| Compound | Symmetry | System | Functional | Remark | Result | lab value |
|---|---|---|---|---|---|---|
| ordered In0.5GaAl0.5O3 | Cm | - | HSE06@PBE | - | computed electronic band gap 3.83 eV | - |
| Fe3Si | Pm-3m | cell parameters taken from Fe3Ge | DFT (PBE) | - | lowest q = 0 optical phonon frequency ν_opt (minus sign if imaginary) 188.8 cm⁻¹ | - |
| Pb3HfTi2O9 | Cmmm | - | DFT (PBE) | - | computed electronic band gap 2.12 eV | - |
| NaNbS2 | P63/mmc | -2.25% biaxial strain in the (0001) plane | DFT (PBE) | without LO-TO splitting | maximum zone-center phonon frequency (no LO-TO splitting) 419 cm⁻¹ | - |
| TaIrCo2 | P4/mmm | at 15 GPa | DFT (PBEsol) | - | density of states N(E) averaged over approximately E_F ± 0.2 eV 0.762 states/eV per atom; average v_F 3.303 10⁵ m/s | - |
| ordered Ga1.5Al0.5O3 | Cm | - | DFT (PBEsol) | - | formation energy from the elements -2.26 eV per atom | - |
| CaZn2AsBi | P3m1 | - | DFT (PBEsol) | - | formation energy from the elements -0.42 eV per atom | - |
| ordered MgSe0.25Te0.75 | Pmm2 | - | DFT (PBEsol) | - | G_VRH 12.45 GPa; Young's modulus (Voigt–Reuss–Hill average) 33.74 GPa; polycrystalline Poisson's ratio ν (Hill average) 0.355; longitudinal wave speed c_L in a polycrystal 3.875 km/s; aggregate shear-wave velocity V_S 1.836 km/s | - |
| RbCuMnS2 | I-4m2 | (001) plane strained biaxially by -4.5%, remaining dimensions unchanged | DFT (PBE) | - | mean nearest-neighbor separation 2.588 Å; distance from sulfur to the closest atom in its first coordination shell 2.392 Å; first-shell S bond distance (max.) 2.392 Å | - |
| WSeS | P-6m2 | - | DFT (LDA) | - | electron effective mass 0.56 m_e | - |
| ScRe6Ge6 | P6/mmm | - | DFT (LDA) | - | lowest q = 0 optical phonon frequency ν_opt (minus sign if imaginary) 43.19 cm⁻¹ | - |
| ZrSiTe | P4/nmm | uniaxially strained by -3% along [110] | PET-OMAD-S+D3(BJ) (machine-learned potential) | - | atomic volume 19.5 Å³ per atom | unstrained ZrSiTe (P4/nmm): volume 21.66 Å³/atom (295 K, diffraction) |
| B2 AuZn | Pm-3m | - | DFT (PBEsol) | - | formation energy from the elements -0.22 eV per atom | formation enthalpy -46.1 kJ/mol (298 K) |
| NbReTe4 | P-6m2 | - | rev-vdW-DF2 | - | mass density 8.442 g cm⁻³; mean nearest-neighbor separation 2.754 Å; a 3.652 Å; unit-cell parameter c 13.45 Å; ⟨d⟩ from the Nb site to its 6 NNs 2.798 Å | - |
| ordered Sr0.5Ca0.5TiO3 | I-42m | - | DFT (PBEsol) | - | a 5.400 Å; unit-cell parameter c 7.797 Å; mass density 4.666 g cm⁻³; mean nearest-neighbor separation 2.054 Å; distance from oxygen to the closest atom in its first coordination shell 1.946 Å; first-shell O bond distance (max.) 1.949 Å | - |
| Ga4N3Sb | P3m1 | at 2 GPa | r²SCAN+rVV10 | - | a 3.149 Å; unit-cell parameter c 13.80 Å; mass density 6.201 g cm⁻³; mean nearest-neighbor separation 2.034 Å; distance from gallium to the closest atom in its first coordination shell 1.929 Å; first-shell Ga bond distance (max.) 1.984 Å | - |
| β-Sn3N4 | - | - | DFT (r2SCAN) | - | bulk modulus K 126 GPa | Sn3N4 (Fd-3m): bulk modulus 158 GPa (powder, high-pressure X-ray diffraction in argon) |
| Ti3SiC4 | P-43m | - | PET-OMat-S (machine-learned potential) | - | bulk modulus K 163 GPa | - |
| cubic Sc2O3 | - | - | DFT (PBEsol) | - | mass density 3.885 g cm⁻³; mean nearest-neighbor separation 2.083 Å; a 9.807 Å; ⟨d⟩ from the Sc site to its 6 NNs 2.113 Å | density 3.864 g/cm³ (powder, given as specific gravity), a = 9.79 Å (D5_3 (bixbyite type)) |
| LaLuAl2O6 | Fm-3m | - | SevenNet-l3i5 (machine-learned potential) | - | lowest q = 0 optical phonon frequency ν_opt (minus sign if imaginary) -264.8 cm⁻¹ | - |
| Gd3Os2Ge3 | Cmcm | - | PBE+U | - | atomic volume 20.9 Å³ per atom | - |
| ordered Ge0.1Si0.9 | R3m | - | hybrid DFT (HSE06) | - | computed E_g (direct) 2.136 eV | - |
| Y3Sc2AlN6 | P3m1 | ordering with P3m1 symmetry, 29% of pairs unlike | DFT (PBE) | - | computed electronic band gap 0.20 eV | - |
| IrO2 | P42/mnm | - | DFT (PBE) | - | atomic volume 10.9 Å³ per atom | volume 10.68 Å³/atom (diffraction) |